Simulation summary

With HISS, we obtain for hexagonal YNi3Cu2 (P6/mmm, No. 191) a N(E) within ~0.2 eV of E_F of 0.368 states/eV per atom.
With DFT-PBEsol, we obtain for hexagonal SrIn5 (P6/mmm, No. 191) a N(E) within ~0.2 eV of E_F of 0.485 states/eV per atom.
With MS-PBEl, we obtain for monoclinic Ta2WCN2 (Pm, No. 6) (cell parameters taken from Ta2NbCN2) a N(E) within ~0.2 eV of E_F of 0.150 states/eV per atom.
With DFT-PBEsol, we obtain for NbZr2TiN4 (Pmm2) a N(E) within ~0.2 eV of E_F of 0.365 states/eV per atom, a Hill shear modulus of 169.5 GPa, a Young's modulus E in the Hill approximation of 424.8 GPa, a ν (Hill average) of 0.253, a longitudinal acoustic velocity (polycrystalline average) of 8.415 km/s and a S-wave velocity of the polycrystalline material of 4.839 km/s.
With DFT-PBEsol, we obtain for Ti2AlCu (P4/mmm) a N(E) within ~0.2 eV of E_F of 1.146 states/eV per atom and an average Fermi velocity of 3.034 10⁵ m/s.
With DFT (LDA), we obtain for monoclinic Ag2CuSn (P2/m, No. 10) (cell parameters taken from Ag2CuAl) a N(E) within ~0.2 eV of E_F of 0.278 states/eV per atom and an average Fermi velocity of 10.41 10⁵ m/s.
With rev-vdW-DF2, we obtain for rhombohedral Zr2WV3 (R-3m, No. 166) (cell parameters taken from Zr2WMo3) a N(E) within ~0.2 eV of E_F of 1.918 states/eV per atom.
Calculations on tetragonal ZnZr (P4/nmm, No. 129) with DFT-PBEsol yield a N(E) within ~0.2 eV of E_F of 0.690 states/eV per atom, an average Fermi velocity of 3.781 10⁵ m/s, an unscreened plasma energy averaged over polarisation directions of 4.657 eV, an in-plane Drude plasma frequency of 5.119 eV, a ρ_0λ averaged over transport directions of 11.16 10⁻¹⁶ Ω m² and an in-plane ρ_0 × λ (⊥ c) of 8.893 10⁻¹⁶ Ω m².
With LAK, we obtain for cubic Ti6PdSn (Pm-3, No. 200) (remark: doubtful: the average over energy may be far from the value at the Fermi level itself, and can even change the other way) a N(E) within ~0.2 eV of E_F of 0.998 states/eV per atom.
Calculations on tetragonal MoRu3Al2 (P4/mmm, No. 123) with rSCAN yield a N(E) within ~0.2 eV of E_F of 0.620 states/eV per atom.
With DFT (LDA), we obtain for V3MoSi2 (Fmm2) a N(E) within ~0.2 eV of E_F of 1.088 states/eV per atom.
With SOGGA11, we obtain for orthorhombic TiPtAu2 (Cmcm, No. 63) a N(E) within ~0.2 eV of E_F of 0.770 states/eV per atom.
With optB88-vdW, we obtain for rhombohedral Ba2CuZn (R3m, No. 160) (at 4.5 GPa) a N(E) within ~0.2 eV of E_F of 0.856 states/eV per atom and an average Fermi velocity of 3.561 10⁵ m/s.
Calculations on tetragonal Ba2MoCuN (P4/mmm, No. 123) with DFT-PBEsol yield a N(E) within ~0.2 eV of E_F of 0.716 states/eV per atom, a spin polarisation near the Fermi level of -35.85 %, a Hill shear modulus of 25.60 GPa, a Young's modulus E in the Hill approximation of 66.29 GPa, a second-order elastic constant C11 of 89.10 GPa and a second-order elastic constant C12 of 9.97 GPa.
As measured, unstrained Ta (Im-3m) has a plasma energy of 7.2 eV (295 K, Drude fit) and a plasma energy of 6.2 eV. With MS-B86bl, we obtain for cubic Ta (Im-3m, No. 229) (-1.5% (111) biaxial strain, out-of-plane dimension fixed) a N(E) within ~0.2 eV of E_F of 1.287 states/eV per atom, an average Fermi velocity of 6.286 10⁵ m/s, an unscreened plasma energy averaged over polarisation directions of 9.445 eV, an in-plane Drude plasma frequency of 9.443 eV, a ħω_p,c of 9.448 eV and a ρ_0λ averaged over transport directions of 4.003 10⁻¹⁶ Ω m².
With hybrid DFT (HSE06), we obtain for Nb3Rh (Pm-3n) (+0.5% uniaxial strain along [110]) a N(E) within ~0.2 eV of E_F of 0.388 states/eV per atom, a strain energy of 0.309 meV/atom and a uniaxial stress (tension positive) of 1.179 GPa.
Calculations on AgCdBi (C2/m) with r2SCAN+SOC yield a N(E) within ~0.2 eV of E_F of 0.251 states/eV per atom.
Calculations on Ca2Mg3Pd2 (C2/m) (+2% biaxial strain in the (001) plane, other dimensions held) with vdW-DF-C09 yield a N(E) within ~0.2 eV of E_F of 0.508 states/eV per atom.
In the lab, unstrained DyIrSi3 (I4mm) shows an ordered moment of 8.7 μB (for Dy, average moment, incommensurate modulated structure, 161Dy Mossbauer). Calculations on DyIrSi3 (I4mm) (-1% uniaxial strain along [100]) with DFT (r2SCAN) (remark: doubtful: the cells may be in different spin or electronic states, so their differences needn't come from the stated change) yield a N(E) within ~0.2 eV of E_F of 0.770 states/eV per atom, a spin polarisation near the Fermi level of -69.55 %, a maximum local spin moment of 4.570 μB, a strain energy of -5.976 meV/atom and a uniaxial stress (tension positive) of -1.942 GPa.
In experiments on LaFeO3 (Pnma), the ordered moment is 4.4 μB (for Fe, at 110 K, by neutron diffraction, on a polycrystal). With mBEEF, we obtain for rhombohedral LaFeO3 (R-3c) a N(E) within ~0.2 eV of E_F of 0.151 states/eV per atom, a spin polarisation near the Fermi level of -18.45 % and a maximum local spin moment of 4.154 μB.
Calculations on cubic W2MoCr (Fm-3m, No. 225) with PBEsol+SOC yield a N(E) within ~0.2 eV of E_F of 0.507 states/eV per atom.
Calculations on cubic ZrPd2Cd (Fm-3m, No. 225) (cell parameters taken from ZrPd2In) with sX-LDA yield a N(E) within ~0.2 eV of E_F of 0.656 states/eV per atom and an average Fermi velocity of 5.008 10⁵ m/s.
With DFT-PBEsol, we obtain for alpha-Pt2Si (-1% uniaxial deformation along [001]) a N(E) within ~0.2 eV of E_F of 0.263 states/eV per atom, an average Fermi velocity of 9.916 10⁵ m/s, an unscreened plasma energy averaged over polarisation directions of 7.153 eV, an in-plane Drude plasma frequency of 6.025 eV, a ħω_p,c of 8.995 eV and a ρ_0λ averaged over transport directions of 10.76 10⁻¹⁶ Ω m².
Calculations on TaZrVN3 (P-6) (on the lattice of TaNbVN3) with optB88-vdW yield a N(E) within ~0.2 eV of E_F of 0.405 states/eV per atom.